First-principles data

- orthorhombic AuNiZr₂ (No. 26): TASK density of states N(E) averaged over approximately EF ± 0.2 eV 0.836 states/eV per atom
- monoclinic In₂Sb₂S₃Te₃ (No. 10): r2SCAN+D4 density of states N(E) averaged over approximately EF ± 0.2 eV 0.217 states/eV per atom
- monoclinic Al₄Cu₂Rh (No. 12): PBEsol density of states N(E) averaged over approximately EF ± 0.2 eV 0.350 states/eV per atom
- TiPtSe4 (P2/m): vdW-DF-C09 density of states N(E) averaged over approximately EF ± 0.2 eV 0.260 states/eV per atom
- Ir2Pt3Cu2 (R3m): rMS-RPBEl density of states N(E) averaged over approximately EF ± 0.2 eV 1.067 states/eV per atom
- rhombohedral In₃Rh₄Sc (No. 166), +6.75% [1-100]/[0001] shear strain: r2SCAN-L (remark: doubtful: the average over energy may be far from the value at the Fermi level itself, and can even change the other way) density of states N(E) averaged over approximately EF ± 0.2 eV 0.486 states/eV per atom
- orthorhombic Bi₂SnZn (No. 59), +1% [001] uniaxial strain: r2SCAN density of states N(E) averaged over approximately EF ± 0.2 eV 0.457 states/eV per atom, strain energy 0.414 meV/atom, σ_uniaxial (tensile > 0) 0.409 GPa
- triclinic Ag₆Au₂Mn (No. 2), [100] axis strained by +2%, remaining dimensions unchanged: PBEsol density of states N(E) averaged over approximately EF ± 0.2 eV 0.348 states/eV per atom, spin polarization P close to the Fermi level -19.24 %, maximum site-projected spin moment 4.130 μB, strain energy 3.160 meV/atom, σ_uniaxial (tensile > 0) 3.045 GPa
- Co2AgCu2In (P-6m2): optB88-vdW density of states N(E) averaged over approximately EF ± 0.2 eV 1.198 states/eV per atom, spin polarization P close to the Fermi level -66.78 %, maximum site-projected spin moment 1.392 μB
- tetragonal Ni₃CoFe₆ (No. 99): PBEsol density of states N(E) averaged over approximately EF ± 0.2 eV 0.928 states/eV per atom, maximum site-projected spin moment 2.526 μB
- rhombohedral CuGeO₃ (No. 161): optB86b-vdW density of states N(E) averaged over approximately EF ± 0.2 eV 0.449 states/eV per atom, spin polarization P close to the Fermi level -95.63 %, maximum site-projected spin moment 0.609 μB
- CoNi (P4/nmm): PBEsol+SOC density of states N(E) averaged over approximately EF ± 0.2 eV 1.109 states/eV per atom, maximum site-projected spin moment 1.632 μB, maximum absolute local orbital moment 0.071 μB [observed: CoNi (alloy, Fm-3m): ordered moment 1.8 μB (for Co, neutron diffuse scattering)]
- Bi2RuScO6 (P4/mmm), on the lattice of Bi2RuFeO6: PBEsol density of states N(E) averaged over approximately EF ± 0.2 eV 0.452 states/eV per atom
- cubic SnCuNi₂ (No. 225), -3% biaxial strain in (111), no Poisson relaxation: HSEsol density of states N(E) averaged over approximately EF ± 0.2 eV 0.334 states/eV per atom, Fermi velocity averaged over the Fermi surface 9.651 10⁵ m/s, strain energy 33.07 meV/atom, average in-plane normal stress (+ tensile, − compressive) -15.26 GPa
- rhombohedral InB₄N₂As₃ (No. 160): BEEF-vdW density of states N(E) averaged over approximately EF ± 0.2 eV 0.131 states/eV per atom
- orthorhombic V₃Mo₅ (No. 65): r2SCAN density of states N(E) averaged over approximately EF ± 0.2 eV 0.483 states/eV per atom